DFT results

Within revPBE+D3(BJ), Sn2NBr in Pmn21 is found to have an orientationally averaged effective hole mass (harmonic average) of 0.829 m_e.

monoclinic Cd$_4$Mg$_3$ZnSe$_3$Te$_5$ in #6 was studied in PW91, where its calculated E$_{gap}$ equals 0.91 eV.

Within LDA, the (010) surface of orthorhombic MgZnO$_2$ in #26 (11.2 Å film) (remark: doubtful: it includes the strain energy of another functional's geometry) is found to have a surface energy of 1.55 J/m².

Within vdW-DF-C09, zinc on the boron site in calcite-type scandium borate (1 in 8) is found to have a net magnetic moment of the simulation cell (spin only) of 0.999 μ_B and a largest local magnetic moment (spin contribution) of 0.165 μ_B.

Within RPBE, the (11$\bar{2}$0) surface of trigonal SiGe in #156 (6.0 Å film, hydrogen-capped) (remark: doubtful: it includes the strain energy of another functional's geometry) is found to have a surface formation energy with respect to the bulk and H$_2$ molecules of 0.087 J/m².

Within PBEsol, rhombohedral K$_2$O$_6$BrCl in #160 is found to have a bulk modulus of 17 GPa.

Within HSE06, trigonal Ga$_4$Se$_3$S in #156 is found to have a calculated largest eigenvalue gap in the neighborhood of the Fermi level of 1.833 eV and a calculated gap between the highest occupied and lowest unoccupied levels of 1.833 eV.

Within PBE, the (10$\bar{1}$0) surface of 1T-nickel ditelluride in #164 (16.6 Å film) is found to have a mean nearest-neighbor separation of 2.552 Å, a slab thickness d between the centres of the outermost atoms of 15.40 Å and a minimum interatomic distance of 2.528 Å.

Within PBE, the (11$\bar{2}$0) surface of rhombohedral Ga$_2$Al$_3$As$_4$Sb in #160 (8.2 Å film) is found to have a CBM depth below vacuum of 4.07 eV.

Within HSE06@PBE, ZnSnO3 in C2/m is found to have a calculated E$_{gap}$ of 2.61 eV. When ZnSnO3 (phase not stated) is measured, the band gap is 3.5 eV (1e+20 carriers per cm³).

The (11$\bar{2}$0) surface of hexagonal Ba$_2$Li$_2$CS in #187 (6.2 Å film) was studied in r²SCAN, where its surface energy equals 0.54 J/m².

Within r²SCAN, AlGa4AsSb4 in Cm is found to have a density ρ of 5.201 g/cc, a mean nearest-neighbor separation of 2.583 Å, a lattice parameter a of 14.18 Å, a b of 4.286 Å, a c of 10.48 Å and a β angle of the conventional unit cell of 119.5 deg.

Pb substituting for In in LuAu2In in Fm-3m (1 in 8) was studied in r²SCAN, where its lattice parameter a equals 6.888 Å, its mean dopant–neighbour distance over the 8 closest atoms equals 3.076 Å and its relative change in mean atomic volume equals 0.826 %.

B substituting for C (site 4 of 4) in GeSi2C2Sn in P3m1 (1 in 12) was studied in r²SCAN, where its DOS within ~0.4 eV of E$_F$ equals 0.054 states/eV per atom.

Within PBEsol, tetragonal Ba$_2$ZrSnO$_6$ in #123 is found to have an atomic volume of 14.3 Å^3/atom.

Within PET-OMAD-S+D3(BJ) (machine-learned potential), rutile (titania) is found to have an atomic volume of 10.2 Å^3/atom. When it is measured, the volume is 10.40 Å³/atom (diffraction).